First-principles data

the (100) SrPd2GaSi surface (No. 129) (6.4 Å slab) was studied in DFT-HSE06, where its DOS within ~0.2 eV of E_F equals 0.435 states/eV per atom.
Ag substituting for Mg (AgMg) (site 5 of 7) in Mg14ZrAl (No. 38) (1 in every 28 substituted) was studied in DFT-r2SCAN, where its DOS within ~0.4 eV of E_F equals 0.421 states/eV per atom.
hexagonal GeO2 was studied in DFT-HSE06, where its ΔE_f equals -1.68 eV atom⁻¹. In the lab, GeO2 (P3121) shows a formation enthalpy of -550 kJ/mol (298 K, thermochemical tables).
Within rVV10, a 2D form of Nb2CSSe (No. 156) (3L) is found to have a cleavage energy E_cl of 0.56 J/m2.
Within DD-r²SCANH, KIBr6 (C2/m) (remark: doubtful: the step to a band edge, which was taken from another method's bands, may not hold here) is found to have a calculated widest DOS gap near the Fermi level E_F of 2.915 eV and a calculated HOMO-LUMO energy gap ΔE_HL of 2.915 eV.
Within HISS+SOC, the (11-20) ordered Ba0.5Ca0.5As surface (No. 187) (14.2 Å slab) is found to have an ionisation energy of 3.02 eV.
Zn substituting for Ga (site 1 of 2) in Sc3GaO6 (R-3) (1 in 4) was studied in r²SCAN+rVV10, where its total spin moment per cell equals 1 μB and its highest spin magnetic moment among all atomic sites equals 0.156 μB.
Ti substituting for Fe (TiFe) in LiLa2FeO6 (No. 148) (1 in every 4 substituted) was studied in DFT-r2SCAN (remark: not the ground state; doubtful), where its substitution energy equals -3.89 eV.
Within DFT-PBEsol, the (110) ordered Ag2Te0.5Se2.5 surface (No. 87) (18.5 Å slab) is found to have a DOS within ~0.2 eV of E_F of 0.461 states/eV per atom.
Within DD-r²SCANH, Nb substituting for Ga (NbGa) in Ga2Te5 (No. 87) (25% Nb doping) (remark: doubtful: the moment doesn't fit the electron count, so bands are partly filled on this k-mesh) is found to have a calculated HOMO-LUMO energy gap ΔE_HL of 0.000 eV, a total spin moment per cell of 1 μB and a highest spin magnetic moment among all atomic sites of 0.757 μB.
ordered Cd0.25Hg0.75S (No. 38) was studied in DFT-r2SCAN, where its average distance between Cd and its 4 nearest neighbours equals 2.556 Å.
The (001) surface of HfPo (Fm-3m) (8.9 Å film) was studied in r²SCAN+SOC (remark: doubtful: it includes the strain energy of another functional's geometry), where its γ_surf equals 0.19 J/m2.
Within DFT-HSE06, S substituting for P (SP) (8-fold site) in monoclinic WP2 (1 in every 24 substituted) is found to have a substitution energy of 0.79 eV.
Within r²SCAN+SOC, the (110) TaW2Mo surface (No. 216) (11.2 Å slab) is found to have an electron work function of 4.73 eV.
Substitutional Sr (SrTi) (11-fold site) in omega-phase Ti (1 in every 36 substituted) was studied in PET-MAD-S 1.6 (machine-learned potential), where its substitution energy equals 3.19 eV.
Within DFT (LDA), Pd substituting for Co (Pd(Co)) (next to 8 Si) in VCo3Si5 (No. 119) (1 in every 12 substituted) (remark: doubtful: it includes the strain energy of another functional's geometry) is found to have a substitution energy of 0.55 eV.